Computed values

tetragonal Cu1 Hf2 (I4/mcm) by r2SCAN+rVV10 -> mean atomic volume 18.1 A^3/atom [experimental value: Cu1 Hf2 (I4/mmm): volume = 18.64 Å³/atom (diffraction)]
monoclinic C4 Cu1 N3 (P21) by r2SCAN+D4 (remark: without LO-TO splitting) -> highest optical phonon frequency at Γ 2280 cm^-1
orthorhombic Cs1 N2 P1 (Cmce) by DFT-r2SCAN -> mean atomic volume 18.2 A^3/atom
hexagonal F3 Ge1 Li1 (P63mc) by DFT-PBE -> ΔEf -2.44 eV per atom
tetragonal Ir1 P1 Rb1 (P4/nmm) by vdW-DF3-opt2 -> magnetic moment 0.00 μB/atom
Heusler Ni2MnAl by DFT-r2SCAN -> theoretical bandgap 0.00 eV
Bi2O2(CN2) (Cmce) by r2SCAN+rVV10 -> ρ 8.49 g/cm³, ΔE vs. competing phases 127 meV atom⁻¹, atomization energy per atom 4.59 eV per atom
hexagonal ordered SrMg1.5Zn0.5 (P63/mmc) by DFT-r2SCAN -> solar absorptance of a flat surface 28 %, plasmonic quality factor −ε1/ε2 at 300 nm 1.01, reflectivity R(λ = 300 nm) 55 %, light transmittance τv of a layer of thickness 10 nm under daylight illumination 35 %
CaPd2P2 (I4/mmm) by DFT-r2SCAN -> ρ(300 K) for 8 nm × 8 nm wire from r2SCAN 20.0 μΩ-cm
hexagonal Ca1 Pb1 Sr1 (P63/mmc) by DFT-r2SCAN -> spectral bandwidth of optical hyperbolicity 0.00 eV, C* value in CIELAB colour space 6, lightness L* 80, a* (CIE 1976 L*a*b*) -6, b* 3, solar absorptance of a flat surface 52 %
tetragonal Br1 In1 (I41/amd) by DFT-HSE06 -> theoretical bandgap 1.35 eV [experimental value: Br1 In1 (Cmcm): band gap = 2.13 eV (single crystal, 2 K, wavelength-modulated absorption)]
orthorhombic Cl6 Cs2 Ge1 Mn1 (Amm2) by DFT-HSE06 -> theoretical direct gap Eg^dir 2.78 eV